With EAM (force field), we obtain for L12 trinickel aluminide a mean atomic volume of 12.1 Å³ per atom.

Calculations on Ni2MoGe3 (No. 26) with DFT-PBEsol yield a mean atomic volume of 13.8 Å³ per atom.

As measured, Se (P21/c) has a volume of 28.47 Å³/atom (173 K, diffraction). Calculations on selenium (Se) (No. 221) with DFT-HSE06 yield a mean atomic volume of 21.7 Å³ per atom.

Calculations on Y3PdAl5 (No. 189) with r2SCAN+SOC yield a mean atomic volume of 20.6 Å³ per atom.

Experimentally, MoPt2 (Immm) has a volume of 15.06 Å³/atom (diffraction). Calculations on MoPt2 (No. 12) with EAM (force field) yield a mean atomic volume of 15.4 Å³ per atom.

Calculations on Y5PtZn4 (No. 123) with DFT-r2SCAN yield a mean atomic volume of 22.3 Å³ per atom.

Calculations on Cd2Zn3TeSSe3 (No. 6) with Stillinger-Weber (force field) yield a mean atomic volume of 25.2 Å³ per atom.

With DFT-r2SCAN, we obtain for Zr2InAl (No. 123) a mean atomic volume of 20.6 Å³ per atom.

Calculations on Y2Ag2ZrTiS8 (No. 12) with PET-OMat-S (machine-learned potential) yield a mean atomic volume of 23.1 Å³ per atom.

With PET-MAD-S 1.6 (machine-learned potential), we obtain for Zr3Se4 (No. 2) a mean atomic volume of 23.0 Å³ per atom.

With DFT-r2SCAN, we obtain for Nb3MoIr6Co6 (Imm2) a mean atomic volume of 13.7 Å³ per atom.

Calculations on ZnSnPSb (No. 9) with DFT-r2SCAN yield a mean atomic volume of 26.7 Å³ per atom.